Compound & Space group & System & Method & Remark & Highest optical phonon frequency at Γ [1/cm] & measured \\
\hline
gamma-InSe & R3m, rhombohedral & - & PBE+D3(BJ) & without LO-TO splitting & 223 & highest zone-centre phonon = 227 cm⁻¹ (gamma (layered), Raman) \\
orthorhombic ordered Zr$_{0.25}$Ti$_{1.75}$N & Amm2, orthorhombic & uniaxial [001] strain of -2% & PET-MAD-S 1.6 (machine-learned potential) & without LO-TO splitting & 678 & - \\
trigonal GaBNSb & P3m1, trigonal & - & MACE-MPA-0 (machine-learned potential) & without LO-TO splitting & 596 & - \\
AlB2-type YB$_{2}$ & - & +1% (0001) biaxial strain & PBE & without LO-TO splitting & 583 & - \\
rhombohedral LiSnTeSe & R3m, rhombohedral & - & PET-OMat-S (machine-learned potential) & without LO-TO splitting & 232 & - \\
zinc-blende GaN & F-43m & - & PBE+D3(BJ) & without LO-TO splitting & 573 & highest zone-centre phonon = 552 cm⁻¹ \\
trigonal Cd$_{3}$MgZn$_{2}$O$_{6}$ & P31m, trigonal & uniaxial [11-20] strain of +0.5% & r²SCAN & without LO-TO splitting & 557 & - \\
monoclinic Cs$_{2}$O$_{6}$IBr & Cm, monoclinic & -3% biaxial strain in (001), no Poisson relaxation & PBEsol & without LO-TO splitting & 784 & - \\
orthorhombic Ge$_{5}$C$_{7}$ & Pmm2, orthorhombic & - & PET-OMAD-S (machine-learned potential) & without LO-TO splitting & 952 & - \\
antiperovskite Ti$_{3}$TlC & - & - & PBE & without LO-TO splitting & 623 & - \\
GeBiInTe4 & I-4m2 & - & PET-OMat-S (machine-learned potential) & without LO-TO splitting & 149 & - \\
PtS & P42/mmc & - & PET-OMAD-S (machine-learned potential) & without LO-TO splitting & 462 & - \\
monoclinic Si$_{3}$CO$_{8}$ & C2, monoclinic & - & r²SCAN & without LO-TO splitting & 1197 & - \\
tetragonal ordered Ga$_{0.25}$Al$_{0.75}$N & P-4m2, tetragonal & - & PBEsol+D3(BJ) & without LO-TO splitting & 828 & - \\
trigonal Ge$_{5}$Si & P3m1, trigonal & +2% (0001) biaxial strain & Tersoff (force field) & without LO-TO splitting & 416 & - \\
cubic AgCuNiIn & F-43m, cubic & - & PBE & without LO-TO splitting & 175 & - \\